Simulation summary

According to dielectric-dependent hybrid r2SCAN, ZnTe (F-43m) has a calculated E_g (with SOC) of 2.33 eV. In the lab, ZnTe (F-43m) shows a band gap of 2.3 eV (bulk).
According to DFT-HSE06, CuBSe₂ (I4̄2d) has a calculated E_g (with SOC) of 2.34 eV.
According to r2SCAN+rVV10, CuGaTe₂ (I4̄2d) has a calculated E_g (with SOC) of 0.59 eV. Experiment gives it a band gap of 1.24 eV (300 K, p-type).
At the dielectric-dependent hybrid r2SCAN level, CdSnAs₂ (I4̄2d) shows a calculated E_g (with SOC) of 0.21 eV. As measured, it has a band gap of 0.26 eV (chalcopyrite, 0 K).
At the dielectric-dependent hybrid r2SCAN level, AgAlS2 (I-42d) shows a calculated E_g (with SOC) of 3.83 eV. Experimentally, it has a band gap of 3.13 eV (single crystal, room-temperature gap).